First-principles data

| crystal | symmetry | system | method | remark | result | expt. |
|---|---|---|---|---|---|---|
| tetragonal AlO | P4$_{1}$2$_{1}$2, tetragonal | fixed GaO cell | PBEsol | - | elastic-constant Debye temperature T$_{D}$ 560.9 K | - |
| orthorhombic MgRuCuZn | Pmmm, orthorhombic | (001)-plane biaxial strain: +2.4% | LDA | - | D(E) averaged from about 0.2 eV below to about 0.2 eV above E$_{F}$ 0.469 states/eV per atom; mean carrier speed at the Fermi energy 4.058 10⁵ m/s; energy relative to the unstrained structure 11.89 meV atom⁻¹; mean biaxial stress (tension positive) 5.731 GPa | - |
| tetragonal KTl$_{2}$TaSe$_{4}$ | I-42m, tetragonal | - | PET-OMat-S (machine-learned potential) | - | lowest optical phonon frequency at Γ (imaginary shown as negative) 26.48 cm⁻¹ | - |
| hexagonal Ta$_{2}$MoS$_{4}$Se$_{2}$ | P-6m2, hexagonal | - | HSE06 | - | D(E) averaged from about 0.2 eV below to about 0.2 eV above E$_{F}$ 0.408 states/eV per atom | - |
| Na4ZnP2 | R-3m | - | HSE06 | - | mean atomic volume 25.1 Å^3/atom | - |
| rhombohedral La$_{2}$PbI$_{2}$ | R-3m, rhombohedral | (001)-plane biaxial strain: +0.5% | HSE06+D3 | - | cell length a 4.677 Å; lattice constant c 32.58 Å; volumetric mass density 5.964 g/cm³; average nearest-neighbor distance 3.268 Å; shortest La–X distance (X in the first shell) 3.236 Å; maximum first-shell La–neighbour separation r$_{max}$ 3.318 Å | - |
| tetragonal WAu$_{4}$ | I4/mmm, tetragonal | - | r2SCAN | - | mean atomic volume 17.0 Å^3/atom | - |
| AlB2-type PuB2 | P6/mmm | +2% uniaxial strain along [0001] | LDA | not the ground state | total magnetic moment per atom 1.14 μ_B/atom | - |
| orthorhombic CdSiO$_{3}$ | Pnma, orthorhombic | - | r2SCAN | - | ΔE$_{f}$ -2.13 eV per atom | CdSiO3 (monoclinic, P21/c): formation enthalpy = -1189 kJ/mol (298 K) |
| monoclinic Sc$_{2}$GeO$_{5}$ | C2/c, monoclinic | - | r2SCAN | - | mean atomic volume 12.7 Å^3/atom | volume = 12.69 Å³/atom (diffraction) |
| trigonal Ba$_{2}$PbS$_{3}$ | P-3m1, trigonal | - | PBEsol | without LO-TO splitting | highest-frequency Γ mode without LO–TO splitting 235 cm⁻¹ | - |
| GeHfO3 | R3m | - | PBEsol | - | lowest optical phonon frequency at Γ (imaginary shown as negative) 161.0 cm⁻¹; average high-frequency dielectric constant 4.926; directionally averaged long-wavelength refractive index 2.219; optical birefringence (extraordinary minus ordinary) -0.089 | - |